First-principles data

zircon-type CeVO4 by PET-OMat, Reuss's bound at 300 K, on a structure that the potential relaxed and DFT didn't -> bulk modulus 87 GPa; vs experiment: bulk modulus 125 GPa (zircon, powder, 300 K, high-pressure synchrotron XRD)
benitoite (BaTiSi3O9) by DFT-LDA -> formation energy per atom -3.29 eV per atom
monoclinic TiS3 (space group P2_1/m, #11) by LAK -> cell length a 5.119 Å, b 3.451 Å, cell parameter along the c axis 9.039 Å, β 97.40 degrees; vs experiment: a = 4.973, b = 3.405, c = 8.815 Å (powder XRD at room temperature, on the paper's own axes)
α-Na2B4O7 by HSE06 hybrid DFT -> formation energy per atom -2.46 eV per atom; vs experiment: formation enthalpy -777.7 kcal/mol (298 K, crystalline)
tetragonal RbPb2Br5 (space group I4/mcm, #140) by rVV10 -> volume per atom 32.5 Å³/atom; vs experiment: volume 32.05 Å³/atom (diffraction)
Na2Ta4O11 (space group R-3c) by RPBE -> cell length a 6.317 Å, cell parameter along the c axis 37.172 Å; vs experiment: a = 6.198 Å (natrotantite)
B1 LaS by r2SCAN+D3 (remark: the same as without the splitting, since it is a metal in r²SCAN+D3) -> highest zone-centre mode frequency (LO/TO splitting included) 265 cm^-1
diamond-cubic Ge (space group Fd-3m) by HSE06 hybrid DFT -> cell length a 5.682 Å; vs experiment: a = 5.658 Å (diamond, 298 K)
trigonal Ca(OH)2 (space group P-3m1, #164) by DFT (PBEsol) (remark: the highest polar mode's) -> zone-centre transverse optical phonon frequency 3660 cm^-1
cubic ZrW2O8 (space group P2_13, #198) by HSE06+D3 (remark: D3 may have made this false) -> calculated Eg (direct) 5.38 eV; vs experiment: band gap 4.0 eV (powder)
Na2MoO4 (space group Fd-3m) by LAK -> formation energy per atom -2.33 eV per atom; vs experiment: formation enthalpy -364 kcal/mol (298 K)
rhombohedral Rh2O3 (space group R-3c, #167) by r2SCAN+D3 -> cell length a 5.128 Å, cell parameter along the c axis 13.832 Å; vs experiment: a = 5.127 Å (I, corundum, 298 K)